{"formula": "CuAu-ordered In0.5Ga0.5P", "sg": "P-4m2", "case": "-2% biaxial strain in the (001) plane", "xc": "PBEsol", "speed of sound (longitudinal, polycrystalline) [km s⁻¹]": 5.411, "polycrystalline transverse sound velocity [km s⁻¹]": 2.949, "Debye temperature derived from elastic moduli [K]": 348.4}
{"formula": "sphalerite (SZn)", "case": "+2% uniaxial strain along [110]", "xc": "PBEsol", "speed of sound (longitudinal, polycrystalline) [km s⁻¹]": 5.415, "polycrystalline transverse sound velocity [km s⁻¹]": 2.869, "Debye temperature derived from elastic moduli [K]": 355.9, "expt.": "unstrained SZn (F-43m): transverse speed of sound = 2.776 km/s (295 K, Voigt-Reuss-Hill average of measured elastic constants); unstrained SZn (sphalerite, F-43m): Debye temperature = 310 K; unstrained SZn (β, F-43m): longitudinal speed of sound = 5.51 km/s"}
{"formula": "GaN2Y", "sg": "P-4m2", "case": "-1% biaxial strain in the (001) plane", "xc": "PBEsol", "speed of sound (longitudinal, polycrystalline) [km s⁻¹]": 5.807, "polycrystalline transverse sound velocity [km s⁻¹]": 2.359, "Debye temperature derived from elastic moduli [K]": 327.2}
{"formula": "GePtZr", "sg": "F-43m", "case": "+1% biaxial strain in the (111) plane", "xc": "PBEsol", "speed of sound (longitudinal, polycrystalline) [km s⁻¹]": 4.797, "polycrystalline transverse sound velocity [km s⁻¹]": 2.488, "Debye temperature derived from elastic moduli [K]": 308.5}
{"formula": "rock-salt AgBr", "xc": "PBEsol", "speed of sound (longitudinal, polycrystalline) [km s⁻¹]": 3.119, "polycrystalline transverse sound velocity [km s⁻¹]": 1.238, "Debye temperature derived from elastic moduli [K]": 147.2, "expt.": "longitudinal speed of sound = 3.06 km/s (low temperature, LA phonon velocity near zone centre), Debye temperature = 140 K (calorimetric, Debye fit near T = 0.3 theta)"}
{"formula": "ordered Ga0.5Al0.5N", "sg": "P3m1", "case": "+2.4% biaxial strain in the (0001) plane", "xc": "PBEsol", "speed of sound (longitudinal, polycrystalline) [km s⁻¹]": 8.280, "polycrystalline transverse sound velocity [km s⁻¹]": 4.888, "Debye temperature derived from elastic moduli [K]": 717.9}
{"formula": "ordered Zr0.5Ti1.5N", "sg": "Amm2", "xc": "r2SCAN", "speed of sound (longitudinal, polycrystalline) [km s⁻¹]": 8.107, "polycrystalline transverse sound velocity [km s⁻¹]": 4.622, "Debye temperature derived from elastic moduli [K]": 646.6}
{"formula": "L12 Ag3Au", "sg": "Pm-3m", "xc": "PET-OMAD-S (machine-learned potential)", "speed of sound (longitudinal, polycrystalline) [km s⁻¹]": 3.705, "polycrystalline transverse sound velocity [km s⁻¹]": 1.790, "Debye temperature derived from elastic moduli [K]": 234.6}
{"formula": "zinc-blende AlP", "sg": "F-43m", "case": "-1% uniaxial strain along [111]", "xc": "PBEsol", "speed of sound (longitudinal, polycrystalline) [km s⁻¹]": 7.958, "polycrystalline transverse sound velocity [km s⁻¹]": 4.410, "Debye temperature derived from elastic moduli [K]": 535.9, "expt.": "unstrained AlP (F-43m): Debye temperature = 687 K (300 K)"}
{"formula": "B2 RuTi", "xc": "PET-MAD-S 1.6 (machine-learned potential)", "speed of sound (longitudinal, polycrystalline) [km s⁻¹]": 5.977, "polycrystalline transverse sound velocity [km s⁻¹]": 3.475, "Debye temperature derived from elastic moduli [K]": 470.6}
{"formula": "luzonite Al0.25Ga0.75As", "sg": "P-43m", "xc": "PET-OMAD-S (machine-learned potential)", "speed of sound (longitudinal, polycrystalline) [km s⁻¹]": 4.827, "polycrystalline transverse sound velocity [km s⁻¹]": 2.756, "Debye temperature derived from elastic moduli [K]": 321.6}
{"formula": "ordered Sc0.5In0.5N", "sg": "P4/mmm", "case": "+1.2% shear strain between [001] and [110]", "xc": "PBEsol", "speed of sound (longitudinal, polycrystalline) [km s⁻¹]": 7.368, "polycrystalline transverse sound velocity [km s⁻¹]": 4.295, "Debye temperature derived from elastic moduli [K]": 621.7}
{"formula": "rock-salt BaSe", "sg": "Fm-3m", "case": "+1% biaxial strain in the (001) plane", "xc": "PBEsol", "speed of sound (longitudinal, polycrystalline) [km s⁻¹]": 3.655, "polycrystalline transverse sound velocity [km s⁻¹]": 2.102, "Debye temperature derived from elastic moduli [K]": 210.8}
{"formula": "AlSb", "sg": "F-43m", "case": "+1.5% biaxial strain in the (001) plane", "xc": "PBEsol", "speed of sound (longitudinal, polycrystalline) [km s⁻¹]": 4.611, "polycrystalline transverse sound velocity [km s⁻¹]": 2.631, "Debye temperature derived from elastic moduli [K]": 281.5, "expt.": "unstrained AlSb (F-43m): longitudinal speed of sound = 4.91 km/s, transverse speed of sound = 2.84 km/s, Debye temperature = 292 K (referred to 0 K)"}
{"formula": "B1 SrTe", "case": "+2.4% biaxial strain in the (111) plane", "xc": "PBEsol", "speed of sound (longitudinal, polycrystalline) [km s⁻¹]": 3.512, "polycrystalline transverse sound velocity [km s⁻¹]": 2.069, "Debye temperature derived from elastic moduli [K]": 205.0}
{"formula": "B3 AlAs", "xc": "PET-OMAD-S (machine-learned potential)", "speed of sound (longitudinal, polycrystalline) [km s⁻¹]": 5.605, "polycrystalline transverse sound velocity [km s⁻¹]": 3.140, "Debye temperature derived from elastic moduli [K]": 366.4, "expt.": "longitudinal speed of sound = 5.7 km/s (approximate, derived from GaAs/AlAs superlattice line frequencies with elastic model, along growth axis, Raman folded acoustic phonons), Debye temperature = 417 K (cubic, 300 K)"}
{"formula": "zinc-blende CdSe", "xc": "PET-OMAD-S (machine-learned potential)", "speed of sound (longitudinal, polycrystalline) [km s⁻¹]": 3.543, "polycrystalline transverse sound velocity [km s⁻¹]": 1.615, "Debye temperature derived from elastic moduli [K]": 178.2, "expt.": "CdSe (P63mc): longitudinal speed of sound = 3.68 km/s (polycrystal, 295 K, ultrasonic pulse-echo), transverse speed of sound = 1.54 km/s (single crystal, 300 K, piezoelectrically active shear mode), Debye temperature = 181 K"}
{"formula": "antifluorite Li2S", "sg": "Fm-3m", "case": "at 20 GPa", "xc": "PET-OMAD-S (machine-learned potential)", "speed of sound (longitudinal, polycrystalline) [km s⁻¹]": 9.396, "polycrystalline transverse sound velocity [km s⁻¹]": 4.933, "Debye temperature derived from elastic moduli [K]": 730.3}
{"formula": "B1 FK", "xc": "PBEsol", "speed of sound (longitudinal, polycrystalline) [km s⁻¹]": 4.751, "polycrystalline transverse sound velocity [km s⁻¹]": 2.659, "Debye temperature derived from elastic moduli [K]": 333.0, "expt.": "longitudinal speed of sound = 4.63 km/s (NaCl structure, polycrystal, derived from elastic constants and density, VRH average), transverse speed of sound = 2.59 km/s (at 298 K), Debye temperature = 335 K (from measurements near half the Debye temperature)"}
{"formula": "SrB6", "sg": "Pm-3m", "xc": "PET-OMAD-S (machine-learned potential)", "speed of sound (longitudinal, polycrystalline) [km s⁻¹]": 9.078, "polycrystalline transverse sound velocity [km s⁻¹]": 5.778, "Debye temperature derived from elastic moduli [K]": 866.6, "expt.": "Debye temperature = 889 K"}
{"formula": "As2BGa", "sg": "P-4m2", "case": "-1.2% uniaxial strain along [110]", "xc": "PBEsol", "speed of sound (longitudinal, polycrystalline) [km s⁻¹]": 5.915, "polycrystalline transverse sound velocity [km s⁻¹]": 3.538, "Debye temperature derived from elastic moduli [K]": 446.7}
{"formula": "InBN2", "sg": "P-4m2", "case": "-0.5% biaxial strain in the (110) plane", "xc": "PBEsol", "speed of sound (longitudinal, polycrystalline) [km s⁻¹]": 7.625, "polycrystalline transverse sound velocity [km s⁻¹]": 4.200, "Debye temperature derived from elastic moduli [K]": 650.6}
{"formula": "wurtzite AlN", "case": "+2.4% uniaxial strain along [1-100]", "xc": "PBEsol", "speed of sound (longitudinal, polycrystalline) [km s⁻¹]": 10.41, "polycrystalline transverse sound velocity [km s⁻¹]": 6.054, "Debye temperature derived from elastic moduli [K]": 910.3, "expt.": "unstrained AlN (P63mc): longitudinal speed of sound = 10.57 km/s; unstrained AlN (hexagonal, P63mc): Debye temperature = 950 K (from elastic constants, from polycrystalline elastic constants); unstrained AlN (wurtzite, P63mc): transverse speed of sound = 6333 m/s"}
{"formula": "ordered Sr0.5Ca0.5Cd2P2", "sg": "C2/m", "xc": "PBEsol", "speed of sound (longitudinal, polycrystalline) [km s⁻¹]": 4.647, "polycrystalline transverse sound velocity [km s⁻¹]": 2.683, "Debye temperature derived from elastic moduli [K]": 314.2}